Simulation summary

formula, symmetry, system, expt., functional, remark, formation energy [eV per atom]
beta-Ge3N4, P63/m, -, Ge3N4 (phase not stated): formation enthalpy -15.1 kcal/mol (298 K), MACE-MPA-0+D3(BJ) (machine-learned potential), -, -0.21
GeSi2, P3m1, -, -, AM05, doubtful: it includes the strain energy of another functional's geometry, 0.02
Sn3ZrS8, C2/m, -, -, r2SCAN+D3(BJ), -, -0.87
WZnO4, C2/c, "2D slab, 1 ML", -, r2SCAN+rVV10, -, -2.07
Cr2Nb2CN, P4mm, -, -, MACE-MPA-0 (machine-learned potential), -, -0.57
Sn2Cd2PbS5, I4/mmm, -, -, DFT-PBEsol, -, -0.53
Pt2Nb, Immm, -, -, DFT (r2SCAN), doubtful: it includes the strain energy of another functional's geometry, -0.75
NaNbO3, R3c, -, "NaNbO3 (orthorhombic perovskite, Pbcm): formation enthalpy -1299 kJ/mol (powder, 298 K, oxide melt solution calorimetry with thermochemical cycle)", SevenNet-l3i5 (machine-learned potential), -, -2.42